Task: estimate the MACE-MPA-0 (machine-learned potential) result for PbRuO3 [Pm-3m] (at 10 GPa).
Answer: average volume per atom 12.2 Å3/atom

Q: What does GGA-PBEsol give for LiNaAsPN4 [I-4] (uniaxial strain ε = +0.75% along [001]) (remark: doubtful)?
A: The hole effective mass (harmonic mean over directions) is 1.394 m_0.

Task: estimate the revPBE result for a sheet of MoSSe (under an in-plane biaxial strain of +4.8%) (remark: without LO-TO splitting).
Answer: top zone-centre optical mode 397 cm^-1

Q: What does HSE06@PBE give for HfSiC2 [P63mc]?
A: The theoretical band gap Eg is 1.88 eV.

Q: What does GGA-PBE give for Zr2ScKO6 [Amm2]?
A: The unit-cell parameter a is 8.265 angstrom, the unit-cell edge length b is 5.750 angstrom, the unit cell dimension c is 6.071 angstrom, the calculated density is 4.172 g/cm³ and the mean nearest-neighbour distance is 2.100 angstrom.

Q: What does PBE0@PBE give for SnSSe [P3m1] (biaxial ε∥ = -2.4%, (0001) plane)?
A: The theoretical band gap Eg is 1.55 eV.
As measured, SnSSe (alloy, P-3m1) has a band gap of 1.59 eV (nanostructure, diffuse reflectance).

Q: What does PET-OMAD-S (machine-learned potential) give for GeZr4O10 [I4/mmm] (at 8 GPa)?
A: The average volume per atom is 10.2 Å3/atom.

Q: What does MACE-MPA-0 (machine-learned potential) give for MnFePdNi [P3m1]?
A: The elastic stiffness c44 is 50.42 GPa, the VRH Poisson's ratio is 0.300, the longitudinal sound velocity vl (polycrystalline) is 4.504 km/s, the aggregate shear-wave velocity VS is 2.409 km/s and the ΘD (elastic) is 345.7 K.

Task: estimate the r²SCAN result for AlBi2ScO6 [P-6m2].
Answer: hole effective mass (harmonic mean over directions) 1.438 m_0, GH 48.60 GPa, Young's modulus E in the Hill approximation 132.4 GPa, elastic stiffness c11 195.9 GPa and elastic stiffness c12 142.7 GPa

Task: estimate the PET-OMat-S (machine-learned potential) result for KScHf2O6 [Pmm2].
Answer: average volume per atom 14.0 Å3/atom

Q: What does PBE+D3(BJ) give for Ga2In2Se3Te [Cm]?
A: The wavenumber of the lowest-lying optical phonon at the Brillouin zone centre (negative if imaginary) is 41.58 cm^-1.

Q: What does rSCAN give for TaLi5O5 [C2/m] (uniaxial strain ε = +0.8% along [100])?
A: The average volume per atom is 9.7 Å3/atom.

Q: What does B3LYP give for AlN [F-43m]?
A: The theoretical band gap Eg is 5.27 eV.
When it is measured, the band gap is 5.34 eV (zincblende).

Task: estimate the MACE-MPA-0 (machine-learned potential) result for cubic sodium tetraselenoantimonate (biaxial ε∥ = -1%, (001) plane) (remark: without LO-TO splitting).
Answer: top zone-centre optical mode 229 cm^-1

Q: What does GGA-PBEsol give for a sheet of CuMgClBr3?
A: The total magnetic moment per atom is 0.14 Bohr magnetons per atom.

Q: What does r2SCAN+D3(BJ) give for Sb2PI [P3m1] (at 4.5 GPa)?
A: The average volume per atom is 25.9 Å3/atom.

Q: What does HSE06@PBE give for NaCl-type rubidium chloride (lattice parameters set to KCl values)?
A: The theoretical direct band gap is 6.587 eV.
Experimentally, unstrained RbCl (rocksalt, Fm-3m) has a band gap of 8.2 eV (80 K, direct, Γ15(3/2)-Γ1 interband threshold, optical absorption).

Q: What does GGA-PBEsol give for V5Ta5N12 [P321]?
A: The formation enthalpy is -1.22 eV atom⁻¹.

Task: estimate the PBE+D3(BJ) result for VWS3Se [P3m1].
Answer: total magnetic moment per atom 0.13 Bohr magnetons per atom

Q: What does GGA-PBEsol give for palladium monoselenide [P42/m]?
A: The density of states within about 0.4 eV of the Fermi energy is 0.259 states/eV per atom.

Q: What does SevenNet-0+D3(BJ) (machine-learned potential) give for Mg2CdZn2O5 [R3m] (+2% uniaxial strain along [11-20])?
A: The strain-induced change in total energy is 1.408 meV per atom and the σ (uniaxial, tension positive) is 1.730 GPa.

Q: What does PET-OMat-S (machine-learned potential) give for AlInFe4B4 [Cmmm] (remark: not the ground state; without LO-TO splitting)?
A: The top zone-centre optical mode is 921 cm^-1.

Task: estimate the GGA-PBEsol result for EuSiN2 [P3m1].
Answer: formation enthalpy -0.81 eV atom⁻¹

Q: What does LDA give for silver indium oxide [P3m1]?
A: The average volume per atom is 15.4 Å3/atom.
As measured, AgInO2 (R-3m) has a volume of 14.63 Å³/atom (diffraction).

Q: What does PET-OMat-S (machine-learned potential) give for Ir3Nb4P8 [P-4m2]?
A: The average volume per atom is 15.6 Å3/atom.

Task: estimate the GGA-PBEsol result for NaLiCu2Se2 [Immm] (-1% biaxial strain in the (001) plane).
Answer: d_max from Cu to its first coordination shell 2.258 angstrom and lattice strain Δd/d0 of the (001) planes 0.975 %

Task: estimate the HSE06 result for Zr2LaKO6 [I-42m] (at 3 GPa).
Answer: theoretical band gap Eg 5.52 eV

Q: What does GGA-PBE give for Fe5CdO8 [F-43m] (at 6 GPa)?
A: The density of states within about 0.4 eV of the Fermi energy is 0.575 states/eV per atom, the spin polarization ratio near the Fermi energy is -34.35 % and the largest on-site spin moment is 3.804 μB.

Task: estimate the LDA result for Pt2PdFe [P4/mmm] (lattice parameters set to FePdNi2 values) (remark: doubtful).
Answer: mean Fermi speed 3.043 10⁵ m/s

Task: estimate the r²SCAN result for RuHfN2 [P-6m2] (lattice parameters set to HfZrN2 values) (remark: doubtful).
Answer: mean Fermi speed 2.548 10⁵ m/s

Task: estimate the LDA result for VP2 [P6/mmm] (remark: doubtful).
Answer: mean Fermi speed 4.434 10⁵ m/s

Q: What does r2SCAN0 give for FeAsCl [Pmn21] (at 5 GPa)?
A: The theoretical band gap Eg is 2.38 eV.